monoclinic In2GaAlS5O (Cm, #8), -2.4% uniaxial strain along [010] by HSE06@PBE -> calculated min. direct gap 1.341 eV
rhombohedral ordered Cd0.5Zn0.5Se (R3m, #160), +2% biaxial strain in the (0001) plane, other dimensions held by PBE+D3(BJ) -> calculated min. direct gap 0.664 eV [experimental value: unstrained Cd0.5Zn0.5Se (alloy, F-43m): band gap 2.1 eV (experimental value quoted from Adachi's 2009 compilation)]
trigonal ordered GaP0.5As0.5 (P3m1, #156), +2.4% biaxial strain in the (0001) plane by GW (G0W0 from PBE) -> calculated min. direct gap 0.988 eV [experimental value: GaP0.5As0.5 (alloy, F-43m): smallest direct gap 2.04 eV (polycrystal, 1e+17 carriers per cm³, 300 K, electroreflectance)]
rhombohedral Mg2Zn5O7 (R3m, #160) by HSE06 hybrid DFT -> calculated min. direct gap 2.699 eV
layered LiCoO2, +1.5% uniaxial strain along [0001], other dimensions held by WC -> calculated min. direct gap 0.986 eV
hexagonal HCdSeCl (P6_3mc, #186) by HSE06@PBE -> calculated min. direct gap 2.627 eV
rock-salt KCl (Fm-3m, #225) by GGA-PBE -> calculated min. direct gap 5.268 eV [experimental value: band gap 8.5 eV]
ScGaP2O8 (P-4) by HSE06 hybrid DFT -> calculated min. direct gap 6.865 eV
tetragonal ZrSiO4 (P-42_1m, #113) by HSE06@PBE -> calculated min. direct gap 4.755 eV
tetragonal HgZnSnS4 (I-4, #82), -4.5% uniaxial strain along [110] by HSE06@PBE -> calculated min. direct gap 2.030 eV
vacancy-ordered double perovskite Cs2SnCl6 (Fm-3m, #225) by rVV10 -> calculated min. direct gap 2.101 eV [experimental value: optical gap 4.39 eV (powder, UV-vis absorption edge)]
rhombohedral AlGaO3 (R3c, #161), +2% biaxial strain in the (11-20) plane, other dimensions held by HSE06@PBE -> calculated min. direct gap 5.285 eV [experimental value: AlGaO3 (alloy, R-3c): band gap 6.45 eV (film, XPS energy-loss onset)]
β-GaSe (P63/mmc), -2.25% biaxial strain in the (0001) plane, other dimensions held by DFT-LDA -> calculated min. direct gap 1.054 eV [experimental value: unstrained GaSe (P63/mmc): smallest direct gap 1.97 eV (powder, diffuse reflectance)]
pyrochlore Pb2Ta2O7 (Fd-3m, #227), at 12 GPa by HSE06 hybrid DFT -> calculated min. direct gap 2.491 eV
tetragonal Li2Si2O5 (I4_1/a, #88) by GGA-PBE -> calculated min. direct gap 4.287 eV
orthorhombic FeP2 (Pnnm, #58), on the lattice of FeAs2 by r2SCAN meta-GGA -> calculated min. direct gap 0.676 eV
ordered AlTe0.25Se0.5S0.25, nanosheet, +2% uniaxial strain in its plane, at right angles to a shortest lattice vector by PBE0@PBE -> calculated min. direct gap 2.946 eV
M'-YTaO4 (P2/c), -0.5% biaxial strain in the (100) plane by HSE06@PBE -> calculated min. direct gap 6.369 eV [experimental value: unstrained YTaO4 (C2/c): band gap 5.0 eV (transmittance)]
CsPbBr3 (I4/mcm) by PBE0@PBE -> calculated min. direct gap 2.973 eV
α-Al2O3 by HSEsol -> calculated min. direct gap 7.921 eV [experimental value: band gap 8.8 eV]
AsF5 (I4/m) by HSE06@PBE -> calculated min. direct gap 6.128 eV
monoclinic ZnSnO3 (C2/m, #12) by GGA-PBE -> calculated min. direct gap 0.700 eV [experimental value: ZnSnO3 (R-3): band gap 3.7 eV (powder, optical absorption)]
alpha-quartz SiO2 (P3221), +1% biaxial strain in the (0001) plane by PBE0@PBE -> calculated min. direct gap 8.557 eV [experimental value: unstrained SiO2 (P42/mnm): optical gap 8.75 eV (single crystal, 290 K, optical absorption threshold)]
BiOI, nanosheet, +1% uniaxial strain along a shortest lattice vector by PBE0@PBE -> calculated min. direct gap 3.578 eV